r2SCAN predicts that Ga2Te5 in I4/m (-1.2% biaxial strain in the (001) plane) has a theoretical smallest direct gap of 1.257 eV. As measured, Ga2Te5 (I4/m) has a smallest direct gap of 1.36 eV (film, optical absorption corrected for scattering). HSE06 gives Al2S3 in Pbcn (on the lattice of Ga2S3) (remark: without LO-TO splitting) a highest zone-center phonon frequency of 415 cm-1. r2SCAN predicts that tetragonal ScLa2Y in I-4m2 has a resistivity times mean free path, ρλ (along c) of 17.28 10⁻¹⁶ Ω m². PBEsol predicts that trigonal Ca2MgS3 in P-3m1 has a theoretical smallest direct gap of 3.208 eV.